Simulation summary

Li3In3Bi2(0001) surface (space group R-3m) | r2SCAN (remark: perhaps lowered by a distortion) | surface energy: 0.39 J/m2
LiPtSb (space group P63/mmc) | r2SCAN | volume: 17.7 Å³/atom
MgNi2Bi (space group P4/mmm) | r²SCAN+rVV10 | energy of formation: 0.07 eV/atom
NiPd6Se4 (space group P21212) | PBEsol | logarithmic mean energy of the phonons that couple: 10.6 meV | London penetration depth without defects: 110 nm | coherence length without defects: 1368 nm | product of λ and the phonons' mean square energy: 81 meV²
BeO (space group Fm-3m) | r²SCAN0 | net moment: 0.00 μB/atom
Co6Ag3C (space group Fmmm) | r2SCAN | density: 8.95 g/cm³ | energy above competing phases: 494 meV/atom | cohesive energy: 3.96 eV/atom | states at Fermi level: 0.62 per eV per atom
Mn2Sc2S5 (space group P2/m) | r²SCAN+rVV10 | volume: 19.9 Å³/atom
SrCuScF6 (space group P-1) | r2SCAN | energy of formation: -3.54 eV/atom
Y2RuO5 (space group C2/m) | r²SCAN+rVV10 | theoretical band gap: 0.09 eV
Mn2FeGa7N10 (space group P-4m2) | PBEsol | energy of formation: -0.46 eV/atom
Mn3Ru4Ir9 (space group R-3m) | r2SCAN | largest atomic moment: 3.59 μB | magnetisation: 0.00 T | size of the spin polarisation at Fermi level: 0.00 % | lead of parallel spins over the best other order: -174 meV per magnetic atom
HgReCl6 (space group P-31c) | HSE06 | theoretical band gap: 2.46 eV
Mn2Ti6N9 (space group P-31m) | r2SCAN | density: 5.00 g/cm³ | cohesive energy: 6.04 eV/atom | states at Fermi level: 0.143 per eV per atom
SrNi4Si (space group P21/m) | r2SCAN (remark: the magnetic order is undecided) | largest atomic moment: 0.34 μB | magnetisation: 0.00 T | size of the spin polarisation at Fermi level: 0.00 % | lead of parallel spins over the best other order: -1 meV per magnetic atom
Be2P (space group Fm-3m) | r2SCAN | volume: 11.5 Å³/atom
orthorhombic CrN (space group Pmmn) | PBEsol | largest atomic moment: 1.87 μB | magnetisation: 0.00 T | size of the spin polarisation at Fermi level: 0.00 % | lead of parallel spins over the best other order: -265 meV per magnetic atom; vs lab value: CrN (orthorhombic antiferromagnetic, Pnma): ordered moment = 2.36 μB (for Cr, neutron diffraction)